First-principles data

We ran r2SCAN+rVV10 on VOF (P21/m) and found that its formation energy is -3.0 eV/atom.
We ran DFT (r2SCAN) on CsCu3O4 (No. 123) and found that its net magnetic moment is 0.0 μB/atom.
We ran r2SCAN+rVV10 on rock-salt MnTe (No. 225) and found that its density is 6.24 g/cm³, its energy above competing phases is 57 meV/atom and its cohesive energy is 3.49 eV/atom. When MnTe (P63/mmc) is measured, the cohesive energy is 585 kJ/mol, or 3.03 eV per atom (heats of formation). When MnTe (hexagonal, P63/mmc) is measured, the density is 6 g/cm³ (298 K).
When PrCo3B2 (No. 191) is calculated with DFT-PBE, the shear modulus is 107 GPa and the Young's modulus is 272 GPa.
We ran DFT (r2SCAN) on CaY2H4 (P-3m1) and found that its largest atomic moment is 0.14 μB, its magnetisation is 0.18 T, its size of the spin polarisation at Fermi level is 23 % and its lead of parallel spins over the best other order is 125 meV per magnetic atom.
We ran hybrid DFT (HSE06) on SrZrAs2 (No. 166) and found that its formation energy is -1.3 eV/atom.
We ran hybrid DFT (HSE06) on NaBe2BO3F2 (No. 173) and found that its calculated least direct gap is 8.49 eV.
When Sr3P4 (Fdd2) is calculated with r2SCAN+rVV10, the net magnetic moment is 0.0 μB/atom.
We ran DFT (r2SCAN) on Lu2Hf4O11 (No. 8) and found that its formation energy is -3.8 eV/atom.
When Fe2O3 (No. 163) is calculated with DFT (r2SCAN), the volume is 10 Å³/atom. As measured, Fe2O3 (R-3c) has a volume of 10.09 Å³/atom (diffraction).
When Ba2Sc2O5 (No. 46) is calculated with DFT (r2SCAN), the bulk modulus is 108 GPa.
When Fe5Co8Ge3 (No. 221) is calculated with DFT (r2SCAN), the density is 8.67 g/cm³, the cohesive energy is 4.75 eV/atom and the states at Fermi level is 0.186 per eV per atom.
We ran r2SCAN+U on SrMnHf2O6 (No. 26) and found that its density is 7.55 g/cm³ and its energy above competing phases is 46 meV/atom.
We ran r2SCAN+U on V3O5 (P21/c) and found that its largest atomic moment is 1.46 μB, its magnetisation is 0.65 T and its lead of parallel spins over the best other order is 7.3 meV per magnetic atom. In the lab, V3O5 (P2/c) shows an ordered moment of 0.67 μB (for V, 1.5 K, neutron powder diffraction).
We ran DFT (r2SCAN) on LaPtGe3 (No. 107) and found that its formation energy is -0.8 eV/atom.
We ran r2SCAN+rVV10 on BiTeCl (No. 186) and found that its exfoliation energy is 15.9 meV/Å².
When Be2(BO3)F (R32) is calculated with evGW0, the calculated band gap is 10.5 eV.
When EuZnPBr (No. 166) is calculated with r2SCAN+rVV10, the density is 5.53 g/cm³, the energy above competing phases is 48 meV/atom, the cohesive energy is 3.65 eV/atom and the states at Fermi level is 0.11 per eV per atom.
We ran derived from the RPA on formation and cohesion (on PBEsol's orbitals) on CeTi2O6 (No. 15) and found that its formation energy per O atom by the RPA is -4.91 eV.
When Li4(BF4)3F (R3) is calculated with DFT-PBE, the bulk modulus is 15 GPa.
When W3Ru4B3 (No. 186) is calculated with DFT (r2SCAN), the net magnetic moment is 0.0 μB/atom.
We ran DFT (r2SCAN) on NaPO3 (No. 155) and found that its density is 2.52 g/cm³, its energy above competing phases is 79 meV/atom and its cohesive energy is 4.92 eV/atom. Measurements on NaPO3 (amorphous) find a density of 2.48 g/cm³ (metaphosphate glass).
We ran r2SCAN+U on FeSnO3(OH) (Pmc21) and found that its density is 5.25 g/cm³ and its energy above competing phases is 87 meV/atom.
When Ag2NiF8 (No. 2) is calculated with r2SCAN+U, the formation energy is -1.5 eV/atom.